[DFT (PBE)] Ru2CoNiSi8 (P4mm), at 6 GPa: volume per atom = 13.6 A^3/atom
[DFT (PBEsol)] ordered SrHf0.5Ti0.5O3 (Amm2, no. 38): volume per atom = 12.9 A^3/atom
[PET-OMat-S (machine-learned potential)] Ta3SbN4O4 (Cm): volume per atom = 13.8 A^3/atom
[DFT-LDA] ordered Ge0.75Sn0.25 (P63mc, no. 186): volume per atom = 25.0 A^3/atom
[DFT (r2SCAN)] rhombohedral bismuth ferrite (R3c, no. 161), at 4 GPa: volume per atom = 12.0 A^3/atom [lab value: BiFeO3 (R3c) at ambient pressure: volume 12.48 Å³/atom (diffraction)]
[DFT (PBEsol)] bcc silver: volume per atom = 16.7 A^3/atom [lab value: Ag (Fm-3m): volume 16.87 Å³/atom (diffraction)]
[DFT (PBE)] AlGaInP3 (Cm, no. 8): volume per atom = 22.5 A^3/atom
[r2SCAN+D3(BJ)-ATM] ordered InSe0.5S0.5 (P-6m2, no. 187), P-6m2 order with 33% unlike pairs: volume per atom = 28.2 A^3/atom